Al₂CuMgPd₂Y₃ (Amm2, no. 38)
functional: r²SCAN
average volume per atom: 20.2 Å³ per atom

Ba₂CuNiSb₂ (P6̄m2, no. 187)
functional: r2SCAN+rVV10
average volume per atom: 28.2 Å³ per atom

IrNiTa (C2/m, no. 12)
functional: r²SCAN
average volume per atom: 14.3 Å³ per atom

thiazyl fluoride trimer (R3̄, no. 148)
functional: r2SCAN+rVV10
average volume per atom: 14.9 Å³ per atom

Ti2IrTe6 (C2/m)
functional: r2SCAN+rVV10
average volume per atom: 27.1 Å³ per atom

rock salt thallous iodide
functional: r2SCAN+rVV10
average volume per atom: 42.0 Å³ per atom
measured: TlI (Pm-3m): volume 36.99 Å³/atom (diffraction)

CDyN₂O₂Y (P3m1, no. 156)
functional: r²SCAN
average volume per atom: 13.9 Å³ per atom

FeGeSr (P4/nmm, no. 129)
functional: r2SCAN+rVV10
average volume per atom: 22.4 Å³ per atom

Ga₃MnTi₆ (P2₁/m, no. 11)
functional: r²SCAN
average volume per atom: 15.4 Å³ per atom

B₄Bi₂Cu₅O₁₄ (P1̄, no. 2)
functional: r²SCAN
average volume per atom: 11.9 Å³ per atom

Bi₂GeZr₆ (P6̄2m, no. 189)
functional: r²SCAN
average volume per atom: 22.7 Å³ per atom

Cl₂CrO₂Sc (Pmm2, no. 25)
functional: r2SCAN+U+rVV10
average volume per atom: 17.1 Å³ per atom

TiRhPtIn (I-4m2)
functional: r²SCAN
average volume per atom: 15.8 Å³ per atom

BaCa2MgIn4 (R-3m)
functional: r²SCAN
average volume per atom: 31.4 Å³ per atom

LaYbSn (I4/mmm)
functional: r²SCAN
average volume per atom: 32.3 Å³ per atom

B₁₈ClLi₇ (Amm2, no. 38)
functional: r²SCAN
average volume per atom: 9.4 Å³ per atom